DFT results

Compound, Space group, System, Method, Remark, Result, experimental value
GaLi5O4, #10, -, TPSS, -, calculated bandgap 3.85 eV, -
NbSr2O4, #139, under uniaxial strain of -1% in the [110] direction, HSEsol, -, calculated bandgap 0.00 eV, -
Ti3NbC4, R-3m, -, PBEsol, -, D(E) averaged from about 0.2 eV below to about 0.2 eV above EF 0.251 states/eV per atom; G_Hill 203.6 GPa; Young's modulus E in the Hill approximation 491.5 GPa; single-crystal elastic constant C11 551.6 GPa; single-crystal elastic constant C12 135.9 GPa; single-crystal elastic constant C13 156.5 GPa, "Ti0.75Nb0.25C (alloy, Fm-3m): Young's modulus = 497 GPa (nanoindentation)"
CdLi2GeSe2Te2, #42, -, PBEsol, without LO-TO splitting, highest phonon wavenumber at q = 0 (without LO–TO splitting) 385 cm⁻¹, -
AlInN2, #160, "(10-10) biaxial strain, ε = -1.6%", DD-RSH-CAM, -, calculated bandgap 2.22 eV, "Al0.5In0.5N (alloy, wurtzite, P63mc): optical gap = 2.56 eV (film, sputtered on sapphire, degenerate n-type 10^20-10^21 cm-3, Burstein-Moss shifted)"
InNbO4, Cmcm, -, HSE06+BSE, -, Eb^exc of the direct-exciton ground state 0.666 eV; 589 nm refractive index with excitonic contributions included 2.026, -
Sc4As3S, #65, "(001) biaxial strain, ε = -1%", PBEsol, -, D(E) averaged from about 0.2 eV below to about 0.2 eV above EF 0.232 states/eV per atom; strain energy per atom 2.441 meV/atom; average of the two in-plane principal stresses (tension taken as positive) -2.061 GPa, -
Ru2La2GeSi, #99, P = 2 GPa, HSE06, without LO-TO splitting, highest phonon wavenumber at q = 0 (without LO–TO splitting) 353 cm⁻¹, -